Computed values

Experiment gives Co3 W1 (P63/mmc) a volume of 11.69 Å³/atom (diffraction).
Task: estimate the vdW-DF2 result for Co3 W1 (P4/mmm).
Answer: volume per atom 12.9 Å^3/atom

Task: estimate the AM05 result for Ga1 La1 (Pm-3m).
Answer: volume per atom 25.6 Å^3/atom

Q: What does PBEsol+D3(BJ) give for Rb2LiI3Br6 (C2/m) (remark: doubtful: it relaxed to a cell whose proportions differ from the given one's by over 8%)?
A: The volume per atom is 32.7 Å^3/atom.

Q: What does r2SCAN give for ordered Ga2Al1.5In0.5As3Bi (Cm)?
A: The volume per atom is 25.6 Å^3/atom.

Q: What does PBEsol give for ordered Mg0.6Hg0.4Se (I-4m2) (biaxial ε_∥ = +1.5%, (001) plane)?
A: The volume per atom is 27.4 Å^3/atom.

Task: estimate the PET-OMat-S (machine-learned potential) result for WCu3 (Immm).
Answer: volume per atom 12.9 Å^3/atom

Q: What does HSE06 give for B3 Zr2 (Cmcm) (uniaxial [001] strain of +1%)?
A: The volume per atom is 11.5 Å^3/atom.

Task: estimate the r2SCAN result for Nb3MoC4 (R-3m).
Answer: volume per atom 11.0 Å^3/atom